HSEsol gives a (11-20) film of Na2HCl (about 7 Å thick ({110} on the underlying cubic axes), with F for the outermost Cl) a theoretical minimum direct energy gap of 3.683 eV. When PbI2 (R-3m) is measured, the band gap is 2.8 eV (film, 2 layers, scanning tunnelling spectroscopy). rev-vdW-DF2 predicts that an isolated sheet of PbI2 (plumbous iodide) (Cmce) (2 layers) has a theoretical minimum direct energy gap of 2.462 eV. Experiment gives bulk ZrO2 (monoclinic, P21/c) a smallest direct gap of 5.3 eV (electron energy loss spectroscopy). DFT (PBEsol) gives the (001) surface plane of anatase-type zirconium(IV) oxide (I4_1/amd) (13.3 Å film) a theoretical minimum direct energy gap of 3.259 eV. HSE03 gives the (100) surface of PbSn4Se5 (I4/mmm) (4.2 Å film) a theoretical minimum direct energy gap of 1.760 eV. hybrid DFT (HSE06) gives a (110) slab of InBi (indium monobismuthide) (about 10 Å thick, with As for the outermost Bi) a theoretical minimum direct energy gap of 0.406 eV. HSE06@PBE gives the (010) surface plane of ordered Hf0.5Zr0.5O2 (Pmmn) (5.4 Å film) a theoretical minimum direct energy gap of 4.309 eV. PBE+D3(BJ) gives Zr2TiSnN4Cl4 (Fmm2) a theoretical minimum direct energy gap of 1.343 eV. Experimentally, BN (hexagonal (h-BN), P63/mmc) has a smallest direct gap of 6.45 eV (film, doped, 300 K, photocurrent excitation spectroscopy). LDA (VWN) predicts that a sheet of BN (P-6m2) (1 layer) has a theoretical minimum direct energy gap of 4.571 eV. Experiment gives bulk SnSe2 (CdI2 type, P-3m1) a smallest direct gap of 1.62 eV (single crystal, 300 K, forbidden direct transitions, optical absorption edge). HSE06@PBE gives an isolated sheet of 4H-stannic selenide (1 layer) a theoretical minimum direct energy gap of 1.766 eV. PBE0@PBE predicts that an isolated sheet of GaTeCl (Pnnm) (1 layer) has a theoretical minimum direct energy gap of 3.968 eV. In the lab, bulk GaN (wurtzite, P63mc) shows a band gap of 3.42 eV (300 K). WC gives the (11-20) surface plane of wurtzite gallium mononitride (11.1 Å film) a theoretical minimum direct energy gap of 1.898 eV. WC predicts that the (001) surface plane of BaLa2HfO6 (P2_1/c) (4.4 Å film) has a theoretical minimum direct energy gap of 2.400 eV. hybrid DFT (HSE06) gives the (001) surface plane of Ba5P4 (Pnma) (8.4 Å film) a theoretical minimum direct energy gap of 1.299 eV. DFT (PBEsol) predicts that an isolated sheet of MoSeTe (P-3m1) (1 layer) has a theoretical minimum direct energy gap of 1.268 eV. Experimentally, bulk ScCuS2 (P3m1) has a smallest direct gap of 2.3 eV (optical absorption). hybrid DFT (HSE06) predicts that the (11-20) surface of ScCuS2 (P3m1) (3.8 Å film) has a theoretical minimum direct energy gap of 2.805 eV. DFT (r2SCAN) gives the (11-20) surface plane of ordered PbS0.5Te0.5 (R-3m) (8.7 Å film) a theoretical minimum direct energy gap of 1.431 eV. hybrid DFT (HSE06) predicts that the (110) surface plane of LaOBiTe2 (P4/nmm) (4.2 Å film) (remark: doubtful: the cells may differ in a second way, such as a distortion that only some of them made, so their differences needn't come from the stated change) has a theoretical minimum direct energy gap of 1.267 eV. HSE06@PBE predicts that NaBaP (P-62m) has a theoretical minimum direct energy gap of 1.560 eV. As measured, ReSSe (alloy, P-1) has an optical gap of 1.39 eV (exciton peak in optical absorption). HSE06@PBE gives ReSSe (P-1) a theoretical minimum direct energy gap of 1.716 eV. PW91 predicts that SnSi2Ge3 (Imm2) has a theoretical minimum direct energy gap of 0.522 eV. HSE06@PBE predicts that an isolated sheet of ordered Sn0.5Ge0.5Se (Pmc2_1) (3 layers) has a theoretical minimum direct energy gap of 0.992 eV. Experiment gives bulk SiO2 (P42/mnm) an optical gap of 8.75 eV (single crystal, 290 K, optical absorption threshold). HSE06@PBE predicts that the (0001) surface of α-quartz SiO2 (P3221) (9.1 Å film) has a theoretical minimum direct energy gap of 5.790 eV. HSE06@PBE predicts that the (100) surface plane of GaAl2As3 (I-4m2) (8.1 Å film) has a theoretical minimum direct energy gap of 2.196 eV. When bulk AlAs (zinc blende, F-43m) is measured, the smallest direct gap is 2.9 eV (photoresponse of surface barrier contact). HSE06@PBE predicts that the (110) surface plane of zinc-blende aluminium arsenide (F-43m) (8.1 Å film) has a theoretical minimum direct energy gap of 2.415 eV. DFT (PBEsol) gives the (010) surface plane of K2BiSbTe4 (C2/m) (11.2 Å film) a theoretical minimum direct energy gap of 0.924 eV. DFT (PBE) gives In2AlN3 (Imm2) a theoretical minimum direct energy gap of 0.564 eV. In experiments on bulk Ga2O3 (β, monoclinic, C2/m), the smallest direct gap is 4.76 eV. PBE0@PBE gives the (100) surface plane of β-gallium sesquioxide (12.1 Å film) a theoretical minimum direct energy gap of 4.416 eV. HSE06@PBE predicts that an isolated sheet of ordered Sn0.5Ge0.5S (Pmc2_1) (2 layers) has a theoretical minimum direct energy gap of 2.058 eV. DFT (LDA) gives a (111) slab of Ag2O (disilver oxide) (about 8 Å thick) a theoretical minimum direct energy gap of 0.658 eV. In the lab, TiO2 (anatase, I41/amd) shows a smallest direct gap of 3.5 eV. DFT (PBEsol) predicts that titanium(IV) oxide-II has a theoretical minimum direct energy gap of 2.655 eV. As measured, SrBiS2F (P4/nmm) has an optical gap of 1.07 eV (at an unstated temperature, by optical absorption, on a powder). DFT (LDA) predicts that an isolated sheet of SrBiS2F (P4/nmm) (1 layer) has a theoretical minimum direct energy gap of 0.739 eV. Measurements on GaS (3-layer polytype, R-3m) find a band gap of 2.55 eV (film, room-temperature photoluminescence). hybrid DFT (HSE06) predicts that GaS (gallium monosulfide) (R-3m) has a theoretical minimum direct energy gap of 2.384 eV.